Computed values

Calculations on Ga7Sn6 (R-3m) with r2SCAN yield a Ga 4s partial density of states at the Fermi level per eV per Ga atom of 0.11, a Ga 4p partial density of states at the Fermi level per eV per Ga atom of 0.22, a Sn 5s partial density of states at the Fermi level per eV per Sn atom of 0.075 and a Sn 5p partial density of states at the Fermi level per eV per Sn atom of 0.36.
Calculations on Cs2SeI6 (Fm-3m) with HSE06 yield a theoretical E_g^dir of 1.66 eV, a bandgap calculated with spin–orbit coupling (SOC) of 1.14 eV and a theoretical minimum direct band gap with spin-orbit coupling of 1.38 eV.
Calculations on La2Au4Al3Ge (lanthanum gold aluminum germanide) (P-4m2) with r2SCAN yield an interband contribution to ε_2 at 3 eV of 7.9 and an interband contribution to ε_2 at 5 eV of 7.4.
With r2SCAN+U, we obtain for BeNiGe2O6 (C2/c) a mean Bader effective charge Q_B of Be of 1.77 e, a mean Bader effective charge Q_B of Ni of 1.37 e, a mean Bader effective charge Q_B of Ge of 2.51 e and a mean Bader effective charge Q_B of O of -1.36 e.
Calculations on Ti4VNi3 intermetallic (P4/mmm) with r2SCAN yield a maximum local spin magnetic moment μ_spin within a sphere of 1.69 μ_B.
With r2SCAN+U shifted to the HSE06 gap, we obtain for Na2NiO2 (sodium nickel oxide) (Cmc21) a refractive index extrapolated to infinite wavelength of 1.88, an electronic dielectric constant of 3.52, an index of refraction n for 589 nm light of 1.93, a Δn (long-wavelength limit) of 0.164, a 589 nm birefringence of 0.184 and an Abbe number V_d of 22.
With HSE06, we obtain for NaMoF6 (sodium molybdenum fluoride) (C2/m) a theoretical E_gap of 2.22 eV.
Calculations on Sc2IrZn (P4/mmm) with r2SCAN yield a volume per atom of 17.3 Å³ per atom.
With r2SCAN, we obtain for ZrTiGa2 intermetallic (Pmmm) an absorption cross section per unit volume of a small sphere in water from 400 to 700 nm of 14 μm²/μm³ and an absorption cross section per unit volume of a small sphere in water from 700 to 1350 nm of 5.7 μm²/μm³.
With r2SCAN, we obtain for FeRh8 intermetallic (I4/mmm) a C11 of 474 GPa, a C12 of 120 GPa, a C13 of 195 GPa, a C33 of 396 GPa, a C44 of 177 GPa and a C66 of 99.3 GPa.
With r2SCAN, we obtain for LiSbP2O7 (P21) a mean Bader effective charge Q_B of Li of 0.91 e, a mean Bader effective charge Q_B of Sb of 2.14 e, a mean Bader effective charge Q_B of P of 3.88 e and a mean Bader effective charge Q_B of O of -1.54 e.
With r2SCAN, we obtain for V2RuGe (vanadium ruthenium germanide) (P21/m) an absorption cross section per unit volume of a small sphere in water from 400 to 700 nm of 9.2 μm²/μm³ and an absorption cross section per unit volume of a small sphere in water from 700 to 1350 nm of 3.3 μm²/μm³.
Calculations on Ca2Pd2Cd intermetallic (Immm) with r2SCAN yield a zz component of the Ca electric-field-gradient tensor in its principal axis system of -1.89 ×10²¹ V/m², an asymmetry parameter of the electric field gradient at Ca of 0.89, a Ca NQCC (absolute value) of 1.86 MHz, a highest pure quadrupole resonance frequency of calcium of 0.365 MHz, a zz component of the Pd electric-field-gradient tensor in its principal axis system of 10.1 ×10²¹ V/m² and an asymmetry parameter of the electric field gradient at Pd of 0.92.
With r2SCAN, we obtain for Zn3(PO4)2·4H2O (P-1) a volume per atom of 9.2 Å³ per atom. Experimentally, Zn3P2H8O12 (Pnma) has a volume of 9.72 Å³/atom (diffraction).
Calculations on Y5IrCu4 intermetallic (P4/mmm) with r2SCAN yield a modulus of rigidity of 33.9 GPa, a Young's modulus (Y) of 89.5 GPa, a Poisson's ratio ν of 0.32, a volumetric mass density of 7.16 g/cc, a B of 82.1 GPa and a universal anisotropy of 0.22.
With r2SCAN, we obtain for IrAu3Zn6 intermetallic (P21/m) a mean Bader effective charge Q_B of Ir of -0.99 e, a mean Bader effective charge Q_B of Au of -0.62 e and a mean Bader effective charge Q_B of Zn of 0.48 e.